Calculated properties

r²SCAN predicts that Ca4Bi2O [Pnma] has a volume of 26.5 Å³/atom.
r²SCAN gives the (113) surface of Al1 Ir1 Pt8 Zn2 [P4/mmm] a work function of 5.17 eV.
r2SCANh gives Li2 Ni23 O24 [P2/m] a volume of 8.9 Å³/atom.
GGA-PBEsol predicts that Ga1 Ni2 Re1 Ti2 [P-3m1] has a shear modulus of 72 GPa and a Young's modulus of 193 GPa.
r²SCAN gives B8 Ga3 O24 Ru4 Sn1 [P-1] a density of 5.50 g/cm³, a cohesive energy of 5.87 eV/atom and a states at Fermi level of 0.089 per eV per atom.
r²SCAN predicts that the (10-10) surface of C1 Ge1 Mo2 [P63/mmc] has a surface energy of 1.46 J/m2.
r²SCAN predicts that Hf2 N3 Nb1 [Cmcm] has an energy of formation of -1.69 eV/atom.
r²SCAN predicts that C2 Sc3 [C2/m] (remark: the magnetic order is undecided) has a size of the spin polarisation at Fermi level of 33 %.
r2SCAN+rVV10 gives H1 N2 Ta1 [R3m] a density of 7.98 g/cm³, an energy above competing phases of 119 meV/atom and a cohesive energy of 5.92 eV/atom.
GGA-PBEsol predicts that TaVC2 [R-3m] has a density of 10.74 g/cm³, an energy above competing phases of 67 meV/atom and a states at Fermi level of 0.39 per eV per atom.
r²SCAN gives N3 Na1 Ti2 [P-3m1] a bulk modulus of 168 GPa.
HSE06 with spin-orbit coupling where it matters, at 300 K gives Cd2ZnTe3 [Cc] a density-of-states mass of the holes in HSE06 of 0.68 mₑ.
r²SCAN predicts that ordered SrTe0.5Se0.5 [R-3m] has an energy of formation of -2.19 eV/atom.
GGA-PBEsol predicts that Y10Ga2TeS7 [Pm] has a bulk modulus of 85 GPa.
r²SCAN predicts that N17 Nb16 [Pmm2] has a density of 8.06 g/cm³, an energy above competing phases of 23 meV/atom, a cohesive energy of 6.88 eV/atom and a states at Fermi level of 0.16 per eV per atom.
r2SCAN+rVV10 gives Nb8 Pb1 Se7 Ta8 [P4mm] a bulk modulus of 85 GPa.
r²SCAN predicts that Hf2 K1 O12 Te2 Y1 [P-3] has a density of 5.85 g/cm³, an energy above competing phases of 62 meV/atom and a cohesive energy of 5.59 eV/atom.
r²SCAN predicts that Fe1 Si1 W1 [F-43m] has a density of 10.62 g/cm³, an energy above competing phases of 97 meV/atom and a cohesive energy of 5.93 eV/atom.
r²SCAN predicts that Ge2 N2 Ti3 [P63/mmc] has a volume of 12.6 Å³/atom.
GGA-PBEsol gives O3 Ta1 Tl1 [Pm-3m] a density of 10.97 g/cm³.
r²SCAN predicts that N12 Zr11 [R-3m] has an energy of formation of -1.86 eV/atom.
r²SCAN predicts that V5O12 [Pmmn] has a volume of 12.4 Å³/atom.
HSE predicts that ordered Mg0.5Zn0.5S [Pna21] has an energy of formation of -1.27 eV/atom.
HSE predicts that β-GaSe has a calculated band gap of 1.88 eV. In experiments on it, the band gap is 2.0 eV.
PBE0 gives Ca11 Ge2 Li2 Mg21 O36 [P3m1] a calculated band gap of 3.00 eV.
the study of doping limits (r2SCAN+rVV10, against HSE06's band edges) predicts that Ba1 S2 Zn1 [C2/c] has a n-type doping limit below the conduction-band bottom of 0.89 eV.
HSE06, as a correction to r2SCAN+rVV10 predicts that the (010) surface of As1 Be1 I1 Zn1 [Pna21] (against: water) has an ionisation energy by HSE06 of 5.85 eV and an electron affinity by HSE06 of 2.86 eV.
r2SCAN+rVV10 gives the (111) surface of Bi3 In5 O1 [I4/mcm] a work function of 4.04 eV.
r²SCAN predicts that Co7 Ge1 Mg4 [Amm2] has a volume of 13.5 Å³/atom.
r²SCAN predicts that Ba8 Ca7 Gd1 Mo7 O48 Sr8 Ta1 [P1] has a density of 5.56 g/cm³, an energy above competing phases of 13 meV/atom and a cohesive energy of 5.90 eV/atom.
r²SCAN gives Au4 Ir1 Pd11 Sb4 Sn12 [Cm] a net moment of 0.00 μB/atom.
r²SCAN predicts that Ac1 Cu1 Se2 [P21/c] has a volume of 25.1 Å³/atom.